First-principles data

When Nb$_4$CrN$_5$ in No. 12 is calculated with GGA-PBE, the net magnetic moment is 0.2 μB/atom.
When ZrWC in No. 6 is calculated with r2SCAN+rVV10, the density of states within about 0.4 eV of the Fermi level is 0.429 states/eV per atom.
When ordered In$_{0.4}$Ga$_{0.2}$Al$_{0.4}$P in No. 8 is calculated with MACE-MPA-0 (machine-learned potential), the volume is 23 Å³/atom.
We ran PBE0@PBE on MgCdZnO3 in Imm2 (+3% uniaxial strain along [100]) and found that its computed band gap is 3.0 eV.
We ran PET-OMAD-S (machine-learned potential) on dinickel silicide (Ni$_2$Si) in No. 62 and found that its volume is 11 Å³/atom. In experiments on it, the volume is 10.87 Å³/atom (diffraction).
When ordered GeS$_{0.25}$Te$_{0.25}$Se$_{0.5}$ in No. 6 (-1% equibiaxial strain in (001)) is calculated with PBE0@PBE, the computed smallest direct gap is 1.796 eV.
When Ba$_2$SnTiO$_6$ in No. 123 (2 GPa) is calculated with r²SCAN (remark: doubtful), the hole mass (harmonic mean over directions) is 1.453 m_e.
We ran PET-OMat-S+D3(BJ) (machine-learned potential) on ordered Hf$_{0.5}$Zr$_{0.5}$Cl$_4$ in No. 3 and found that its shear modulus (Hill average) is 6.06 GPa, its Young's modulus (Hill average) is 15.44 GPa and its Poisson's ratio (Hill average) is 0.274.
We ran GGA-PBEsol on SnSi$_2$ in No. 191 and found that its density of states within about 0.2 eV of the Fermi level is 0.549 states/eV per atom, its mean Fermi velocity is 11.00 10⁵ m/s and its energy relative to the P3m1 structure is 201.5 meV/atom.
When ReW3S7Te in P3m1, #156 is calculated with LDA, the density of states within about 0.4 eV of the Fermi level is 0.158 states/eV per atom.
When Fe2Co3Ag3 in P4mm (+0.75% uniaxial strain along [001]) is calculated with GGA-PBEsol, the net magnetic moment is 1.3 μB/atom.
We ran PBE+U on NaCaNiF$_6$ in No. 163 and found that its formation energy is -3.0 eV/atom.
We ran GGA-PBEsol on a sheet of TiSeTe (on the lattice of HfSeTe) and found that its mean distance to the nearest neighbour is 2.636 Å, its height between the outermost atoms is 3.066 Å and its mean distance from the Ti site to its 6 nearest neighbours is 2.681 Å.
We ran GGA-PBE on LiBiTi$_2$O$_6$ in No. 123 (remark: doubtful) and found that its hole mass (harmonic mean over directions) is 1.513 m_e.
We ran rigid-ion Morse (force field) on MgZn3O4 in Pm (-0.75% biaxial strain in the (010) plane) and found that its energy relative to the unstrained cell is 0.870 meV/atom and its mean in-plane stress, positive in tension is -1.570 GPa.
When Sr$_2$ZrGeO$_6$ in No. 225 is calculated with MACE-MPA-0 (machine-learned potential), the formation energy is -2.9 eV/atom.